{"compound": "BaGd2Te3", "space_group": "C2/m", "method": "PBEsol", "volume [Å³ per atom]": 32.5}
{"compound": "ordered Ti₀.₇₅Zr₀.₂₅S₀.₇₅Se₁.₂₅", "space_group": "Cm", "method": "rev-vdW-DF2", "volume [Å³ per atom]": 21.4}
{"compound": "CoNiV₄Se₈", "space_group": "P-1", "system": "under 10 GPa", "method": "PBEsol", "volume [Å³ per atom]": 15.0}
{"compound": "CuAgZnBr₄", "space_group": "P1", "system": "P1 atomic arrangement with 67% mixed pairs", "method": "r2SCAN", "volume [Å³ per atom]": 27.6}
{"compound": "GeSb₄Se₇", "space_group": "P-3m1", "method": "vdW-DF-cx", "volume [Å³ per atom]": 26.5}
{"compound": "CSe2", "space_group": "P42/mnm", "system": "at 1.5 GPa", "method": "rVV10", "volume [Å³ per atom]": 25.6}
{"compound": "Hf₃Fe₄In", "space_group": "R-3m", "method": "HSE06", "volume [Å³ per atom]": 15.0}
{"compound": "ScTaCoZn", "space_group": "P4mm", "method": "r2SCAN", "remark": "doubtful: the cells may be in different spin or electronic states, so their differences needn't come from the stated change", "volume [Å³ per atom]": 15.8}
{"compound": "FeGa₂", "space_group": "P4/mmm", "method": "MACE-MPA-0 (machine-learned potential)", "remark": "not the ground state", "volume [Å³ per atom]": 15.3}
{"compound": "Al₅Pt₄Mn", "space_group": "P4/mmm", "method": "MACE-MPA-0 (machine-learned potential)", "volume [Å³ per atom]": 14.2}
{"compound": "C₄H₄O₂", "space_group": "P2₁", "method": "r2SCAN+D3(BJ)-ATM", "volume [Å³ per atom]": 9.9, "measured": "volume = 10.77 Å³/atom (262 K, diffraction)"}
{"compound": "IrRe₃", "space_group": "Pm-3m", "method": "PBEsol", "volume [Å³ per atom]": 14.4}